According to SevenNet-l3i5 (machine-learned potential), PdIr3Ge2Si2 in Pm has a shear modulus (Hill average) of 39.86 GPa and a Young's modulus (Hill average) of 110.0 GPa.

According to GFN1-xTB (tight binding), Al4NP2As in R3m (remark: without LO-TO splitting) has a highest zone-center phonon of 518 cm⁻¹.

At the DFT-PBEsol level, ordered In0.375Al0.625As in P3m1 shows a hole mass (harmonic mean over directions) of 0.175 m_e.

According to DFT-PBEsol, Ba2ZrPbO6 in P4/mmm has a formation energy of -2.55 eV per atom.

According to vdW-DF-cx, PbAlSiH in P3m1 has a density of states at the Fermi level of 0.117 states/eV per atom.

According to DFT-r2SCAN, LaLuSc2O6 in R32 has a hole mass (harmonic mean over directions) of 0.835 m_e.

At the DFT-PBEsol level, Cd2CrGe2 in Imm2 shows a formation energy of 0.38 eV per atom.

At the r²SCAN+D3(BJ) level, NbWSe4 in P-3m1 (-0.8% equibiaxial strain in (0001)) shows a lattice constant a of 3.348 Å, a lattice constant c of 25.95 Å, a density of 7.811 g/cm³, a mean distance to the nearest neighbour of 2.557 Å, a shortest distance from Nb to its first shell of neighbours of 2.574 Å and a longest distance from Nb to its first shell of neighbours of 2.575 Å.

At the Stillinger-Weber (force field) level, wurtzite CdTe (+1% equibiaxial strain in (0001)) shows an energy relative to the unstrained cell of 1.695 meV/atom and a mean in-plane stress, positive in tension of 0.791 GPa.

At the DFT-r2SCAN level, ZrTi6PtSi8 in Pm (at 2.5 GPa) shows a volume of 14.9 Å³ per atom.

At the MACE-MPA-0+D3(BJ) (machine-learned potential) level, CsRbPb2I6 in P4/mmm shows a lowest optical phonon at the zone centre (negative if imaginary) of -33.59 cm⁻¹.

According to DFT-PBEsol, CoNiIn2 in P4/mmm (-0.8% equibiaxial strain in (001)) has a lowest optical phonon at the zone centre (negative if imaginary) of 115.0 cm⁻¹.

At the DFT-r2SCAN level, Hf2NbTi2C5 in R3m (-1.5% equibiaxial strain in (0001)) shows a calculated band gap of 0.00 eV.

According to DFT-PBE, YIn2Al2N5 in Cm (-2% uniaxial strain along [010]) has a lattice constant a of 11.41 Å, a lattice constant b of 3.330 Å, a lattice constant c of 8.445 Å, a density of 5.290 g/cm³, a mean distance to the nearest neighbour of 1.995 Å and a shortest distance from Al to its first shell of neighbours of 1.897 Å.

At the mBJ level, LiNbO3-type NiTiO3 shows a largest spin moment on one atom of 1.734 μB. Measurements on NiTiO3 (R-3) find an ordered moment of 2.25 μB (for Ni).

At the DFT-PBE level, NdGeSi in Imma (-4.5% equibiaxial strain in (001)) shows a magnetic moment of 1.15 μB per atom.

At the r²SCAN+rVV10 level, CuZnO2 in P4mm shows a density of states within about 0.2 eV of the Fermi level of 0.206 states/eV per atom and a mean Fermi velocity of 5.727 10⁵ m/s.

According to DFT-PBE, Sc3InN4 in C2/c has an energy relative to the C2/m order with 42% unlike pairs of -0.401 meV/atom.

At the WC level, ZrNbCN in P4/mmm (-0.5% uniaxial strain along [001]) shows a volume of 11.5 Å³ per atom.

At the PET-OMAD-S (machine-learned potential) level, HfMoC in P3m1 shows an elastic constant C44 of 52.27 GPa, a Poisson's ratio (Hill average) of 0.333, a longitudinal speed of sound in a polycrystal of 5.157 km/s, a transverse speed of sound in a polycrystal of 2.579 km/s and an elastic Debye temperature of 359.3 K.

According to DFT-r2SCAN, ordered Mg0.25Zn0.75O in P3m1 has a volume of 11.9 Å³ per atom.

At the PBE+D3(BJ) level, LaAgSeTe in R3m (remark: doubtful: the cell's symmetry or starting geometry may have kept it from a lower structure) shows a hole mass (harmonic mean over directions) of 0.614 m_e, an elastic constant C11 of 69.95 GPa, an elastic constant C12 of 47.40 GPa, an elastic constant C13 of 38.82 GPa and an elastic constant C33 of 47.61 GPa.

At the TPSS level, HfSiC2 in R3m (remark: doubtful) shows a hole mass (harmonic mean over directions) of 1.136 m_e.

According to PET-OMat-S (machine-learned potential), wurtzite GaAs in P63mc has a volume of 23.8 Å³ per atom. In experiments on GaAs (F-43m), the volume is 22.59 Å³/atom (diffraction).

According to HSE06@PBE, ordered Zr0.5Hf0.5O2 in I-4m2 has a calculated band gap of 6.04 eV.

At the DFT-PBEsol level, ScMn6Sn3Si3 in P-6m2 (+2.4% equibiaxial strain in (0001)) shows a strain normal to the (0001) plane of -1.685 %.

At the r²SCAN+rVV10 level, Ti2V2Si3Pd in Pmmm shows a density of states within about 0.2 eV of the Fermi level of 0.656 states/eV per atom.

According to DFT (LDA), FeCoB2 in Amm2 (-1% uniaxial deformation along [100]) has a density of states within about 0.2 eV of the Fermi level of 0.655 states/eV per atom, a mean Fermi velocity of 2.066 10⁵ m/s, a spin polarisation near the Fermi level of -33.95 % and a largest spin moment on one atom of 0.890 μB.

At the r²SCAN+D3(BJ) level, beta-MgCl2 (+0.5% equibiaxial strain in (0001)) shows a lowest optical phonon at the zone centre (negative if imaginary) of 162.8 cm⁻¹.

According to PET-MAD-S 1.6 (machine-learned potential), ordered KAgSe0.5Te0.5 in P4mm has an elastic constant C44 of 11.85 GPa, a Poisson's ratio (Hill average) of 0.291, a longitudinal speed of sound in a polycrystal of 3.093 km/s, a transverse speed of sound in a polycrystal of 1.679 km/s and an elastic Debye temperature of 183.1 K.

At the MACE-MPA-0 (machine-learned potential) level, TlGaPAs in Ima2 shows a volume of 25.6 Å³ per atom.

At the SevenNet-0 (machine-learned potential) level, Pb3HfNb2O9 in Cmmm shows a volume of 14.1 Å³ per atom.